DFT results

formula; symmetry; functional; result; experimental value
Mg₃AgIn₄; C2/m; r2SCAN; "mean atoms-in-molecules (AIM) charge on Mg 1.41 e; mean atoms-in-molecules (AIM) charge on Ag -1.16 e; mean atoms-in-molecules (AIM) charge on In -0.77 e"; -
Tutton salt Rb₂Mg(SO₄)₂·6H₂O; -; r2SCAN; "conduction-band effective mass at 2° from the c axis 0.51 m_0; electron effective mass at 2° from the normal to the bc plane 0.52 m_0; electron mass parallel to the b-axis 0.54 m_0"; -
Sr2Bi2O5; Pnma; r2SCAN; "dE_g/dP -14.7 meV/GPa; theoretical band gap volume deformation potential 0.68 eV; theoretical volume deformation potential of the minimum direct band gap 0.44 eV; K 46.4 GPa"; -
ordered RuGe₀.₅Si₀.₅; P4/mmm; r2SCAN; "d_NN(Ru–Ge) 2.57 Å; d_NN(Ru–Si) 2.57 Å"; -
ZrTiIr₂Bi₂; Pm; r2SCAN; "effective mass of holes at 2° to the a-axis 0.68 m_0; hole effective mass at 2° from the normal to the ab plane 0.75 m_0; hole effective mass along the b axis 0.78 m_0"; -
monoclinic tripotassium sodium diselenate; -; r2SCAN; "d_NN(Se–O) 1.63 Å; d_NN(Na–O) 2.35 Å; d_NN(K–O) 2.58 Å"; -
CuNiSbS₄; Imma; r2SCAN; conduction-band effective mass 0.50 m_0; -
Ta₁₂Cr; R3̄m; r2SCAN; "ε′(633 nm) -3.0; dielectric loss factor ε″ at 633 nm wavelength 34"; -
Rb₂Hg₃I₈; Cm; r²SCAN+rVV10; "EFG tensor eigenvalue V_zz for Rb 2.53 ×10²¹ V/m²; asymmetry parameter of the electric field gradient at Rb 0.44; absolute value of the nuclear quadrupole coupling constant of rubidium 8.18 MHz; highest Rb NQR frequency 4.22 MHz"; -
Sr₂Au₃Sn₄Ge; P4̄m2; r2SCAN; density ρ 8.59 g/cm^3; -
Ba₂PdPoO₆; Fm3̄m; HSE06; "theoretical smallest direct gap 0.77 eV; theoretical E_g (with SOC) 0.36 eV; theoretical lowest direct bandgap including spin-orbit interaction 0.36 eV"; -
SrMgSnSe4; Fdd2; r²SCAN+rVV10; mean atomic volume 28.6 Å^3/atom; volume = 28.47 Å³/atom (293 K, diffraction)
C₁₁H₉N₃O₄; P2₁/m; r²SCAN+rVV10; "n(C 2p) per atom summed over filled states 2.5; occupied C 2p band centre relative to the VBM -5.17 eV; n(H 1s) per atom summed over filled states 0.6; occupied H 1s band centre relative to the VBM -6.32 eV; n(O 2p) per atom summed over filled states 4.7; occupied O 2p band centre relative to the VBM -3.11 eV"; -
Lu2ReC2; Pnma; r2SCAN; "n(Lu 5d) per atom summed over filled states 2.1; n(Lu 4f) per atom summed over filled states 14; Lu 4f-band center vs. E_F (occupied states) -4.30 eV; n(Re 5d) per atom summed over filled states 5.6; Re 5d-band center vs. E_F (occupied states) -3.35 eV; n(C 2p) per atom summed over filled states 3.3"; -
AgBeAsO4; I-4; r2SCAN; "EFG tensor eigenvalue V_zz for Ag 6.80 ×10²¹ V/m²; asymmetry parameter of the electric field gradient at Ag 0.00; EFG tensor eigenvalue V_zz for Be 0.035 ×10²¹ V/m²; asymmetry parameter of the electric field gradient at Be 0.00; absolute value of the nuclear quadrupole coupling constant of beryllium 0.045 MHz; highest Be NQR frequency 0.023 MHz"; -
ZrMnSb₂; P3̄m1; r2SCAN; "color coordinate L* 74; CIELAB a* (+ red, − green) 1; CIELAB b* (+ yellow, − blue) 0.00; colour coordinate C* (CIELAB) 1"; -
Sr₂TlSi₂; Cmmm; r2SCAN; ρ × λ (worst axis) 31.4 ×10⁻¹⁶ Ω m²; -
C₆H₁₄Cl₂N₈Sn; P2₁/c; r²SCAN+rVV10 shifted to the HSE06 gap; "photon energy at which the direct absorption coefficient reaches 1 μm⁻¹ 5.91 eV; theoretical optical absorption onset relative to E_g 0.09 eV; photon energy at which the direct absorption coefficient reaches 10 μm⁻¹ 6.04 eV; coefficient of direct absorption for 589 nm light 0.00 per μm; ideal PCE at 0.5 μm absorber thickness (direct transitions only) 0.0 %"; -
NaSi₂N₃; Cmc2₁; r2SCAN; "n(Si 3p) per atom summed over filled states 1.2; occupied Si 3p band centre relative to the VBM -5.07 eV; n(N 2p) per atom summed over filled states 4.6; occupied N 2p band centre relative to the VBM -3.45 eV"; -
Hf4Mo2C3As3; C2/c; r2SCAN; "As 4s-band center vs. E_F (occupied states) -11.68 eV; n(As 4p) per atom summed over filled states 3.7; As 4p-band center vs. E_F (occupied states) -3.69 eV"; -
ScZrCu₁₀; Pmmm; r2SCAN; "unscreened free-carrier plasma energy ħω_p 4.47 eV; minimum principal-axis bare plasma energy ħω_p,min 3.65 eV; lowest plasmon energy ħω_pl 12.30 eV; −Re(ε)/Im(ε) at a wavelength of 633 nm 0.43; α_s (opaque sample) 32 %; luminous transmittance of a 10 nm thick film 29 %"; -
Sc₂Ir₁₂P₇; P6̄; r2SCAN; "N_3d(E_F) of Sc in states/(eV·Sc atom) 0.43; N_5d(E_F) of Ir in states/(eV·Ir atom) 0.56; N_3p(E_F) of P in states/(eV·P atom) 0.17"; -
AgCoPdO4; Imma; r²SCAN + SOC; "energy separation of the spin-split valence bands 0.00 meV; valence-band spin-splitting coefficient α 0.00 eV Å; conduction band spin-splitting energy 0.00 meV; SOC-induced spin-splitting parameter α (conduction band) 0.00 eV Å"; -
aluminum iodate; P6₃; r2SCAN; "d_NN(I–O) 1.79 Å; d_NN(Al–O) 1.90 Å"; -
Ti2V3Ru; R-3m; r2SCAN; "unscreened free-carrier plasma energy ħω_p 3.41 eV; minimum principal-axis bare plasma energy ħω_p,min 3.28 eV; lowest plasmon energy ħω_pl 10.83 eV; −Re(ε)/Im(ε) at a wavelength of 633 nm 0.31; α_s (opaque sample) 36 %; luminous transmittance of a 10 nm thick film 16 %"; -
yttrium nickelate; P6₃cm; r²SCAN+U; mean atomic volume 12.2 Å^3/atom; -
SrCu₂GeSe₄; Ama2; r2SCAN; "a-axis electron effective mass 0.43 m_0; conduction-band effective mass along c 0.52 m_0; electron mass parallel to the b-axis 1.2 m_0"; -
C₁₇H₁₇BrO₄; P1̄; r²SCAN+rVV10; "electron effective mass at 7° from [110] 5.7 m_0; effective mass of electrons at an angle of 4° to the normal of the ab plane 32 m_0"; -
AgCu₃Mn₄O₁₂; Im3̄; r²SCAN+U; "wavelength of the reflectance dip 700 nm; reflectivity at the dip 27 %"; -
La₇Ir₄Pd; Cm; r2SCAN; "unscreened plasma frequency 2.46 eV; RMS Fermi velocity 3.24 ×10⁵ m/s; ρλ 28.9 ×10⁻¹⁶ Ω m²; minimum plasma frequency 2.29 eV; largest principal plasma frequency 2.68 eV; electrical resistivity times electron mean free path (ρ·λ) for transport along the best axis 24.1 ×10⁻¹⁶ Ω m²"; -
HfZrAu6; Pmm2; r2SCAN; "R(450 nm) 44 %; R(550 nm) 50 %; R(633 nm) 52 %; R(650 nm) 53 %"; -
Ta₅NbMo₆; Immm; r2SCAN; bulk modulus K 239 GPa; -